First-principles data

CoNiZn8O10 [Cm, No. 8] / r2SCAN / total magnetic moment per atom: 0.1 μB/atom
hexagonal close-packed Mg, (11-20) in-plane biaxial strain of -2.4% / MACE-MPA-0 (machine-learned potential) (remark: without LO-TO splitting) / maximum zone-center phonon frequency (no LO-TO splitting): 243 1/cm; vs measured: unstrained Mg (hcp, P63/mmc): highest zone-centre phonon = 7.23 THz (290 K, Γ3+ mode, from force-constant fit to measured phonon data)
LiCH3O3 [Pna21], -1.5% biaxial strain in the (001) plane / PBE+D3(BJ) / me*: 2.86 m₀
Mn5Ge3 [P63/mcm, No. 193] / PBE / D(E) averaged from about 0.4 eV below to about 0.4 eV above EF: 0.693 states/eV per atom / spin polarization near EF: -16.91 % / largest local spin magnetic moment μ_spin: 3.013 μB; vs measured: ordered moment = 3.32 μB (for Mn, roughly, the larger of two Mn sites, at 5 K, by neutron diffraction, on a powder)